Within HSEsol, NbIr2 (space group #139) is found to have an average volume per atom of 15 Å³ per atom.
CdZn3S2Se2 (space group #38) was studied in PET-OMat-S (machine-learned potential), where its average volume per atom equals 23 Å³ per atom.
Within r2SCAN, CaPdAlSi2 (space group #119) (biaxially strained by +3.6% in the (100) plane) is found to have an average volume per atom of 18 Å³ per atom.
Within r2SCAN, GaVO4 (space group I-4) is found to have an average volume per atom of 19 Å³ per atom.
NaBiHf2O6 (space group #44) (uniaxial strain ε = +1% along [001]) was studied in PBEsol, where its average volume per atom equals 13 Å³ per atom.
Within PBEsol, KLuO2 (space group #160) is found to have an average volume per atom of 15 Å³ per atom.
Y2ZrC3 (space group I4/mmm) was studied in MACE-MPA-0 (machine-learned potential), where its average volume per atom equals 15 Å³ per atom.
W2V2CN3 (space group #65) was studied in PBEsol, where its average volume per atom equals 9 Å³ per atom.
TiTaWAl (space group F-43m) was studied in PBEsol, where its average volume per atom equals 16 Å³ per atom.
Within HSE06, Li6As2O6SeS (space group R3) is found to have an average volume per atom of 15 Å³ per atom.
lead diselenide (PbSe2) (space group #205) was studied in HISS, where its average volume per atom equals 31 Å³ per atom.
tungsten dinitride (WN2) (space group #227) (biaxially strained by +3.6% in the (001) plane) was studied in PET-OMAD-S (machine-learned potential), where its average volume per atom equals 26 Å³ per atom. Experimentally, unstrained WN2 (R-3m) has a volume of 13.18 Å³/atom (diffraction).
Within r2SCAN+rVV10, BaCaNi2Ru2Ge4 (space group #21) is found to have an average volume per atom of 19 Å³ per atom.
Within r2SCAN, LaMnCo2 (space group #166) is found to have an average volume per atom of 20 Å³ per atom.
CsNaH2I4 (space group #97) was studied in vdW-DF-cx, where its average volume per atom equals 36 Å³ per atom.
TiTaRe2 (space group #47) was studied in PBEsol, where its average volume per atom equals 15 Å³ per atom.